Calculations on zircon-type CrLuO4 with DFT-HSE06 yield a magnetization M of 0.0 μB/atom. Calculations on CoUGe (space group Pnma) with DFT-r2SCAN (remark: the magnetic order is undecided) yield a maximum local moment m_max of 2.02 Bohr magnetons, a μ0M of 0.25 T and a spin polarization ratio at the Fermi energy (absolute value) of 44 %. When it is measured, the saturation moment per atom is 0.02333 μB (orthorhombic TiNiSi-type, 2 K, magnetization).